{"formula": "LiAlSe2", "sg": "I-42d", "case": "neutral Se vacancy, 32-atom cell", "xc": "HSE", "calculated widest DOS gap near the Fermi level EF [eV]": 3.449, "calculated gap between the highest occupied and lowest unoccupied levels [eV]": 3.449, "experimental value": "undoped LiAlSe2 (Pna21): band gap = 3.6 eV (powder, optical band gap)"}
{"formula": "Zn₃Cd₂Mg₃O₈", "sg": "No. 156", "case": "neutral magnesium vacancy (site 1 of 3), 48-atom cell", "xc": "vdW-DF2", "calculated widest DOS gap near the Fermi level EF [eV]": 0.980, "calculated gap between the highest occupied and lowest unoccupied levels [eV]": 0.000}
{"formula": "germanium disulfide", "sg": "No. 122", "case": "substitutional gold on the germanium site, 1 in 10", "xc": "GGA-PBEsol", "remark": "doubtful", "calculated widest DOS gap near the Fermi level EF [eV]": 0.950, "experimental value": "undoped GeS2 (phase not stated): band gap = 3.4 eV"}
{"formula": "AlSi₁₃C₂Ge₁₂", "sg": "No. 1", "xc": "r2SCAN+D3(BJ)", "calculated widest DOS gap near the Fermi level EF [eV]": 0.644, "calculated gap between the highest occupied and lowest unoccupied levels [eV]": 0.000}
{"formula": "GaInCdSe₂Te₂", "sg": "No. 5", "xc": "HSE", "calculated widest DOS gap near the Fermi level EF [eV]": 1.812, "calculated gap between the highest occupied and lowest unoccupied levels [eV]": 1.812}
{"formula": "nickel dioxide", "case": "free-standing 2D crystal", "xc": "HSE", "calculated widest DOS gap near the Fermi level EF [eV]": 3.279, "calculated gap between the highest occupied and lowest unoccupied levels [eV]": 3.279}
{"formula": "ZnCdSiGeAs₄", "sg": "No. 82", "case": "substitutional gallium on the germanium site, 1 in 5", "xc": "HSE", "calculated widest DOS gap near the Fermi level EF [eV]": 1.293, "calculated gap between the highest occupied and lowest unoccupied levels [eV]": 0.000}
{"formula": "Zr3GeO8", "sg": "I-42m", "case": "Re substituting for Zr (4-fold site), 1 in 12", "xc": "r2SCAN50", "remark": "doubtful", "calculated widest DOS gap near the Fermi level EF [eV]": 5.432}
{"formula": "BaSrMnO4", "sg": "I4mm", "xc": "r2SCAN+rVV10", "calculated widest DOS gap near the Fermi level EF [eV]": 0.918, "calculated gap between the highest occupied and lowest unoccupied levels [eV]": 0.918}
{"formula": "strontium hafnate", "sg": "No. 63", "xc": "PBEsol+SOC", "calculated widest DOS gap near the Fermi level EF [eV]": 3.882, "calculated gap between the highest occupied and lowest unoccupied levels [eV]": 3.882, "experimental value": "SrHfO3 (cubic perovskite, Pm-3m): band gap = 6.1 eV"}
{"formula": "Ga₇InP₈", "sg": "No. 38", "case": "neutral phosphorus vacancy (site 3 of 4), 32-atom cell", "xc": "MS1", "calculated widest DOS gap near the Fermi level EF [eV]": 0.534, "calculated gap between the highest occupied and lowest unoccupied levels [eV]": 0.000}
{"formula": "ZnHg₂MgS₄", "sg": "No. 156", "xc": "DD-r2SCANH", "calculated widest DOS gap near the Fermi level EF [eV]": 1.681, "calculated gap between the highest occupied and lowest unoccupied levels [eV]": 1.681}
{"formula": "ZnSn₃O₄", "sg": "No. 38", "case": "substitutional cadmium on the zinc site (site 1 of 2), 1 in 4", "xc": "DD-r2SCANH", "calculated widest DOS gap near the Fermi level EF [eV]": 1.097, "calculated gap between the highest occupied and lowest unoccupied levels [eV]": 1.097}
{"formula": "TiBi₂SrO₆", "sg": "No. 146", "case": "substitutional nitrogen on the oxygen site (2-fold site), 16.7% N", "xc": "HSE", "calculated widest DOS gap near the Fermi level EF [eV]": 2.438, "calculated gap between the highest occupied and lowest unoccupied levels [eV]": 0.000}
{"formula": "rock-salt magnesium selenide", "case": "substitutional phosphorus on the magnesium site, 1 in 16", "xc": "evGW@r2SCAN", "remark": "doubtful", "calculated widest DOS gap near the Fermi level EF [eV]": 1.490, "experimental value": "undoped MgSe (zincblende, F-43m): band gap = 4.0 eV"}
{"formula": "ZnCd₂S₃", "sg": "No. 31", "xc": "HSE", "calculated widest DOS gap near the Fermi level EF [eV]": 2.164, "calculated gap between the highest occupied and lowest unoccupied levels [eV]": 2.164}